DFT results

| compound | space group | theory | remark | calculated band gap [eV] | observed |
|---|---|---|---|---|---|
| KHfO(AsO₄) | C2/c, #15 | HSE06 | - | 4.95 | - |
| FeTi₅(PO₄)₆ | P1, #1 | HSE06 | - | 1.32 | - |
| Bi₂W₂O₉ | Pbcn, #60 | HSE06 | - | 3.59 | Bi2W2O9 (aurivillius-like): band gap = 3.0 eV |
| Cs₃Pb₂US₆ | C2/m, #12 | HSE06 | - | 2.27 | - |
| Y3TiO5(OH)3 | P21/m | HSE06 | - | 5.79 | - |
| Cu₃PTe₄ | Pmn2₁, #31 | r²SCAN+rVV10 | - | 0.00 | - |
| NbV₃Se₂S₆ | Pmm2, #25 | HSE06 | - | 0.58 | - |
| RbSb₂Se₄ | P-1, #2 | HSE06 | - | 1.58 | - |
| La₃YAu₄ | P4/mmm, #123 | r²SCAN | - | 0.00 | - |
| Cs₃US₄ | Cmmm, #65 | r²SCAN+rVV10 | - | 1.13 | - |
| LiNdP₄N₈ | Pnma, #62 | HSE06 | 4f levels left out | 4.81 | - |
| C5H6NO3P | Pna21 | HSE06 | - | 4.71 | - |
| Ba7H12Cl2 | P-6 | r²SCAN | - | 3.82 | - |
| CuCrZrS₄ | P2/m, #10 | r²SCAN | - | 0.25 | - |
| ErPdAs | Pnma | HSE06 | 4f levels left out | 0.00 | - |
| MnCr₂Te₄ | Fdd2, #43 | HSE06 | - | 0.00 | - |
| Mn(O₂)₂ | P2/m, #10 | HSE06 | - | 0.00 | - |
| CePu₂Br₈ | Cm, #8 | r²SCAN+U | - | 0.00 | - |
| LiAg₂F₄ | Fddd, #70 | HSE06 | - | 0.00 | - |
| gallium orthophosphate | C222₁, #20 | GW (G0W0@r²SCAN) | - | 8.38 | GaPO4 (P3121): band gap = 7.1 eV |
| BaRh₂F₁₂ | P-1, #2 | HSE06 | - | 2.02 | - |
| Tl₄Cu₃F₁₀ | I4/mmm, #139 | HSE06 | - | 0.00 | - |
| K2PbSnCl6 | R3 | r²SCAN+rVV10 | - | 3.33 | - |
| Sc₄IrPd₂Zn | R-3m, #166 | r²SCAN | - | 0.00 | - |
| C₁₆H₁₄N₈S₂ | P2₁/c, #14 | HSE06 | - | 4.46 | - |
| Li₂TiVO₄ | P2/m, #10 | HSE06 | - | 0.90 | - |
| rock-salt CaO | Fm-3m | GW (G0W0@r²SCAN) | - | 6.45 | band gap = 7.0 eV (NaCl type, approximate value) |
| Ag₂SbSe₃ | Cmc2₁, #36 | r²SCAN+rVV10 | - | 0.00 | - |
| LiPaNS | R-3m, #166 | HSE06 | - | 0.71 | - |
| Ba₂Cu₆GaSi | R-3m, #166 | r²SCAN | - | 0.00 | - |
| TlSrVO₄ | P2₁2₁2₁, #19 | HSE06 | - | 4.30 | - |
| Ce2Ni3Si5 | Ibam | r²SCAN | - | 0.00 | band gap = 0 eV (a metal, no gap) |